We ran r2SCAN+U on Al4V2O11 (P321, No. 150) and found that its mass density is 3.38 g/cm3 and its energy above the lowest-energy combination of other phases is 94 meV atom⁻¹. When hafnon (hafnium silicate) is calculated with PBEsol, the net magnetic moment μ is 0.00 μB per atom. We ran r2SCAN on Mn6FeRu (R-3m, No. 166) and found that its compression modulus is 112 GPa. We ran PBEsol on Ca2Pd4GaGe (Pmn21, No. 31) and found that its mass density is 7.47 g/cm3 and its electronic DOS g(EF) is 0.45 per eV per atom. We ran r2SCAN+rVV10 on Gd2CuGe6 (C2/m, No. 12) and found that its site magnetic moment (max.) is 7.08 μB, its volume magnetization μ0M is 0.00 T, its magnitude of the spin polarization at the Fermi level is 0.0 % and its min(E_non-FM) − EFM is -8 meV per magnetic atom. When HfZrCu2P2 (P-3m1, No. 164) is calculated with r2SCAN, the modulus of rigidity (G) is 96 GPa and the Young's modulus E is 242 GPa. When cobalt manganite (CoMn2O4) (Cm, No. 8) is calculated with r2SCAN+U, the mean atomic volume is 10.8 Å^3/atom. We ran HSE06 on 2H-LiTaS2 (P63/mmc) and found that its computed energy gap is 1.15 eV. When MnB2O4 (I-4, No. 82) (transition: Néel) is calculated with r2SCAN+U fit to orders, Monte Carlo, the antiferromagnetic ordering temperature T_N by total-energy mapping is 32 K. We ran r2SCAN+U on Mn2VF6 (P42/m) and found that its net magnetic moment μ is 0.00 μB per atom. We ran r2SCAN on Cu5Co3Mn2S8 (I-42m, No. 121) and found that its mass density is 4.64 g/cm3, its energy above the lowest-energy combination of other phases is 102 meV atom⁻¹, its cohesion energy is 3.99 eV atom⁻¹ and its electronic DOS g(EF) is 0.24 per eV per atom. When CaB6C2 (Cmmm, No. 65) is calculated with r2SCAN, the mass density is 2.36 g/cm3, the energy above the lowest-energy combination of other phases is 153 meV atom⁻¹, the cohesion energy is 6.27 eV atom⁻¹ and the electronic DOS g(EF) is 0.02 per eV per atom. When TaRhP (Pnma) is calculated with r2SCAN, the occupied Rh d-state mismatch relative to copper is 1.36 eV. When Hf2ZnSn2 (Immm, No. 71) is calculated with r2SCAN, the mass density is 10.45 g/cm3, the energy above the lowest-energy combination of other phases is 162 meV atom⁻¹, the cohesion energy is 4.31 eV atom⁻¹ and the electronic DOS g(EF) is 0.25 per eV per atom. We ran r2SCAN+rVV10 on zirconium cobalt hydride (ZrCoH3) (Cmcm, No. 63) and found that its formation enthalpy is -0.46 eV atom⁻¹. Experiment gives WOCl4 (I4) a formation enthalpy of -671 kJ/mol (298 K). We ran r2SCAN+rVV10 on tungsten oxytetrachloride (WOCl4) (I4, No. 79) and found that its formation enthalpy is -1.44 eV atom⁻¹. We ran PBE on AgI2 (P-6m2) and found that its mass density is 5.42 g/cm3, its energy above the lowest-energy combination of other phases is 53 meV atom⁻¹ and its cohesion energy is 1.85 eV atom⁻¹. When NaYSe2 (R-3m, No. 166) is calculated with HSE06, the computed energy gap is 2.68 eV. We ran r2SCAN on VMnRh2 (Fm-3m, No. 225) and found that its electronic DOS g(EF) is 0.71 per eV per atom. When Li2NpO3 (Cmmm, No. 65) is calculated with r2SCAN, the computed Eg (direct) is 1.25 eV. When ScCu4Al (F-43m, No. 216) is calculated with r2SCAN, the computed energy gap is 0.00 eV. We ran r2SCAN on AgHg4O4F (C2/c) and found that its mass density is 10.12 g/cm3, its energy above the lowest-energy combination of other phases is 11 meV atom⁻¹ and its cohesion energy is 2.24 eV atom⁻¹. When BaPb4WO8 (P-4n2, No. 118) is calculated with r2SCAN, the formation enthalpy is -1.90 eV atom⁻¹. When SrPtP (P-6m2) is calculated with r2SCAN+rVV10, the net magnetic moment μ is 0.00 μB per atom. When Ba2HfMoO6 (P4/mmm, No. 123) is calculated with r2SCAN, the site magnetic moment (max.) is 1.05 μB, the volume magnetization μ0M is 0.00 T, the magnitude of the spin polarization at the Fermi level is 0.0 % and the min(E_non-FM) − EFM is -16 meV per magnetic atom. We ran r2SCAN on Na2FeIO6 (R-3, No. 148) and found that its net magnetic moment μ is 0.00 μB per atom. We ran PBE on CrAsS4 (P2/m, No. 10) and found that its mass density is 3.09 g/cm3, its cohesion energy is 3.53 eV atom⁻¹ and its electronic DOS g(EF) is 0.26 per eV per atom. When HfMnCo2 (Fm-3m, No. 225) is calculated with r2SCAN, the mass density is 10.59 g/cm3, the cohesion energy is 5.10 eV atom⁻¹ and the electronic DOS g(EF) is 0.38 per eV per atom. When Mg5TeO6(TeO3)2 (R3, No. 146) is calculated with r2SCAN+rVV10, the compression modulus is 57 GPa. We ran r2SCAN on YFe8Ni4 (I4/mmm, No. 139) and found that its site magnetic moment (max.) is 2.91 μB, its volume magnetization μ0M is 1.74 T, its magnitude of the spin polarization at the Fermi level is 48 % and its min(E_non-FM) − EFM is 76 meV per magnetic atom. When SnPSe3 (P21/c) is measured, the volume is 25.25 Å³/atom (diffraction). When SnPSe3 (P21/c, No. 14) is calculated with PBE, the mean atomic volume is 27.2 Å^3/atom. We ran PBEsol on YScPdCu (P4/nmm, No. 129) and found that its formation enthalpy is -0.55 eV atom⁻¹.